DFT results

1. CdZnS2(100) surface in P-4m2, tetragonal, 17.7 Å film: DFT (PBEsol) surface energy 0.46 J/m²
2. Mg3Nb6O11 in P-3m1, trigonal: DFT (r2SCAN) lattice constant a 6.049 Å, lattice constant c 7.466 Å [observed: a = 6.042, c = 7.468 Å (diffraction)]
3. V8Ga4B3C in R3m, rhombohedral: DFT-LDA (remark: doubtful: it includes the strain energy of another functional's geometry) energy of mixing from V2GaC and V2GaB in the R3m structure -8.151 meV/atom
4. BaMnP2Se8(11-20) surface in P-3, trigonal, 9.1 Å film: DFT (r2SCAN) mean distance to the nearest neighbour 2.328 Å, distance between the film's outermost nuclei 10.36 Å, shortest distance between two atoms 2.134 Å
5. Hf2Ti4SiGeO16 in Immm, orthorhombic: SevenNet-0 (machine-learned potential) volume 10.8 Å³ per atom
6. TbHg in Pm-3m, cubic: SCAN+rVV10 net magnetic moment 3.31 μB per atom
7. Mg4RhAg3 in P4/mmm: DFT (r2SCAN) density of states within about 0.4 eV of the Fermi level 0.285 states/eV per atom
8. CdHg4Te5(100) surface in Imm2, orthorhombic, 9.2 Å film: DFT (PBEsol) (remark: doubtful: the cells may differ in a second way, such as a distortion that only some of them made, so their differences needn't come from the stated change) electron affinity 4.20 eV
9. FePd3Au(001) surface in C2/c, monoclinic, 9.0 Å film: MACE-MPA-0 (machine-learned potential) surface energy 1.25 J/m²
10. CaCuAs in P31m, Co substituting for Cu, 1 in 9: DFT (r2SCAN) substitution energy 0.44 eV
11. ZrSiGe in Pm, monoclinic: DFT (r2SCAN) density of states within about 0.4 eV of the Fermi level 0.285 states/eV per atom, shear modulus (Hill average) 90.16 GPa, Young's modulus (Hill average) 217.3 GPa, energy of mixing from ZrSi2 and ZrGe2 in the Cmcm structure 15.99 meV/atom, Poisson's ratio (Hill average) 0.205, longitudinal speed of sound in a polycrystal 6.324 km/s
12. Hf5Te4 in I4/m, tetragonal: DFT (PBEsol) volume 23.3 Å³ per atom